When a substitutional Ru atom (Ru_Cr) (12-fold site) in chromium metal (space group Pm-3n) (1 of 32 replaced) is calculated with r2SCAN+rVV10 (remark: doubtful: it includes the strain energy of another functional's geometry), the ΔE_sub is -0.01 eV.
We ran SCAN+rVV10 on a (110) slab of CsNaMgO₂ (cesium sodium magnesium oxide) (space group C2/c) (10.0 Å thin film) and found that its E_vac − E_VBM is 2.45 eV.
When a (001) slab of LaNiGe₂ (lanthanum nickel germanide) (space group Pnma) (10.5 Å thin film) is calculated with r2SCAN+rVV10, the calculated VBM–CBM gap is 0.00 eV.
We ran r2SCAN on substitutional Sb on the S site (Sb_S) (next to 2 Te and 1 Zr) in a sheet of ZrTeS₄ (1 of 48 replaced) and found that its total magnetization of the cell is 1 Bohr magnetons and its maximum atom-resolved spin moment is 0.346 Bohr magnetons.
When the (11-20) surface of CaZnPH (space group R-3m) (4.0 Å film) is calculated with HSE06, the E_vac − E_VBM is 4.88 eV.
When the (110) surface of WRu2Al (space group P4/mmm) (8.4 Å film) is calculated with OFR2, the calculated VBM–CBM gap is 0.00 eV.
When La₃CuO₆ (lanthanum copper oxide) (space group P2/m) is calculated with EV93 (remark: doubtful), the average electron effective mass is 1.99 m_0.
We ran SCAN+rVV10 on Ir3RhAl4 (space group I4/mmm) (remark: doubtful: it includes the strain energy of another functional's geometry) and found that its ΔEf is -1.22 eV/atom.
We ran LDA on ZnTaNbN₄ (zinc tantalum niobium nitride) (space group Imma) and found that its ΔEf is -1.33 eV/atom.
When the (110) surface of Cu2HgGeS2Te2 (space group Fmm2) (8.7 Å film) is calculated with HSE06 (remark: doubtful: the cells may differ in a second way, such as a distortion that only some of them made, so their differences needn't come from the stated change), the calculated VBM–CBM gap is 0.34 eV.
Experiment gives CsCuBr3 (C2221) a volume of 30.98 Å³/atom (diffraction). When CsCuBr3 (space group I4/mmm) is calculated with LDA, the volume is 26.5 Å³/atom.
When substitutional Sr on the Ba site (Sr_Ba) in Ba₂CuN₂ (barium copper nitride) (space group I4/mmm) (1 of 10 replaced) is calculated with SCAN+rVV10, the mean density of states in a window of roughly ±0.4 eV centred on EF is 0.590 states/eV per atom.
We ran EAM (force field) on intermetallic Fe₂Pd₈Al (space group C2/m) (remark: without LO-TO splitting) and found that its maximum zone-center phonon frequency (no LO-TO splitting) is 283 1/cm.
We ran r2SCAN on Zn substituting for In (site 2 of 5) in NiAg8In5 (space group Amm2) (20% Zn) and found that its mean distance between the dopant and its 12 nearest neighbours is 2.871 Å and its relative change in volume per atom is -3.165 %.
When a neutral Cs vacancy (V_Cs) (next to 3 F and 3 H) in Cs₃H₂F (space group P-3m1) (calculated in a cell of 24 atoms) is calculated with r2SCAN+D3(BJ)-ATM, the total magnetization of the cell is 1 Bohr magnetons and the maximum atom-resolved spin moment is 0.181 Bohr magnetons.
We ran PBEsol on a (100) slab of intermetallic Co₅Ag₃ (space group Imm2) (6.6 Å thin film) and found that its mean nearest-neighbour distance is 2.397 Å, its z_max − z_min of the slab's atomic positions is 5.731 Å and its minimum atomic pair distance r_min is 2.254 Å.
When NaLiB12C2 (space group Pm) is calculated with AM05 (remark: doubtful: it includes the strain energy of another functional's geometry), the ΔEf is -0.15 eV/atom.
We ran AM05 on a (110) slab of RhPSe (space group P2₁3) (8.2 Å thin film) (remark: doubtful: it includes the strain energy of another functional's geometry) and found that its surface energy γ is 1.91 J/m^2.
When Ba5SrS3I6 (space group Cm) is calculated with rVV10, the hole effective mass (harmonic mean over directions) is 0.669 m_0 and the mixing energy relative to Sr₂SI₂ and Ba₂SI₂ in the R-3m structure is 3.238 meV/atom.
In the lab, PdSe2 (Pbca) shows a volume of 21.20 Å³/atom (diffraction). We ran SG4 on PdSe2 (space group Pa-3) and found that its volume is 19.2 Å³/atom.
We ran HSE06 on substitutional Hf on the Ta site (Hf_Ta) in strontium metatantalate (space group P4/mmm) (1 of 8 replaced) (remark: doubtful: it includes the strain energy of another functional's geometry) and found that its ΔE_sub is 1.37 eV.
We ran HSE06 on a neutral Mn-on-Ca antisite in a sheet of Ca2MnBr6 (27-atom cell) and found that its electron affinity (EA) is 2.90 eV.
When a (10-10) slab of intermetallic FeGa₂Al₆ (space group P-62m) (18.2 Å thin film) is calculated with LDA, the net magnetization is 0.04 Bohr magnetons per atom.
We ran HSE03 on PtCu2Al (space group C2/m) and found that its mean density of states in a window of roughly ±0.4 eV centred on EF is 0.247 states/eV per atom.
We ran PBEsol on a (11-20) slab of Ge₄C (space group R-3m) (5.6 Å thin film) and found that its mean density of states in a window of roughly ±0.2 eV centred on EF is 0.330 states/eV per atom.
When neutral Fe on the Y site (Fe_Y) in intermetallic LaY₂Fe₉ (space group R-3m) (calculated in a cell of 36 atoms) is calculated with PBEsol, the mean density of states in a window of roughly ±0.4 eV centred on EF is 1.068 states/eV per atom, the spin polarisation of the electronic states near the Fermi level is -20.93 %, the total magnetization of the cell is 52.18 Bohr magnetons and the maximum atom-resolved spin moment is 2.924 Bohr magnetons.
We ran MACE-MPA-0 (machine-learned potential) on Sr₂CaCr₃Ni₃P₆ (space group F222) and found that its compression modulus is 66 GPa.
When intermetallic CdTiAlGa (space group Pmm2) is calculated with HISS, the volume is 16.6 Å³/atom.
We ran r2SCAN on substitutional Mo on the Mg site (Mo_Mg) in hexagonal magnesium diboride (1 of 8 replaced) and found that its ΔE_sub is -0.63 eV.
When a (11-20) slab of AgBr₃ (silver bromide) (space group R-3m) (4.2 Å thin film) is calculated with r2SCAN, the surface energy γ is 0.08 J/m^2.
We ran SOGGA on Au₂C₃Se₃ (space group P-1) and found that its calculated VBM–CBM gap is 0.00 eV.
When a freestanding sheet of MoTlOI₄ (space group C2) (thickness of 2 layers) is calculated with r2SCAN+rVV10 (remark: not the ground state), the mean nearest-neighbour distance is 2.557 Å, the thickness d from the bottommost to the topmost atom is 10.75 Å and the average layer spacing d_avg is 6.847 Å.